Computed values

compound, space group, system, theory, remark, result, measured
cristobalite-type BPO4, -, +1.5% (001) biaxial strain, r²SCAN, doubtful, hole mass (harmonic mean over directions) 2.833 m_e, -
hexagonal PtCu3, P-6m2, -, RPBE, -, formation energy -0.06 eV per atom, "PtCu3 (Pm-3m): formation enthalpy = -0.1119 eV/atom (powder, direct synthesis calorimetry)"